Simulation summary

[r2SCAN+SOC] In5NP2Sb2(11-20) surface [R3m], slab thickness = 4.2 Å: ionization potential = 5.38 eV
[DFT (LDA)] sodium bismuthide (Na3Bi) [P-3c1], (0001) facet, slab thickness = 14.4 Å (remark: doubtful: the gap is so narrow that the bands may be crossed or inverted): calculated smallest direct gap = 0.044 eV [measured: Na3Bi (bilayer (two triple layers), (001) oriented, P63/mmc): band gap = 0.41 eV (few layers, film, 2 layers, 5 K, scanning tunnelling spectroscopy)]
[DFT-PBEsol] Sc4Ag2ZnAl [R-3m], point defect Vac_Ag[0], 32-atom supercell: density of states within about 0.4 eV of the Fermi level = 0.968 states/eV per atom
[DFT-r2SCAN] LaFe [R-3m] (remark: doubtful: it relaxed to a cell whose proportions differ from the given one's by over 8%): energy of formation = 0.20 eV per atom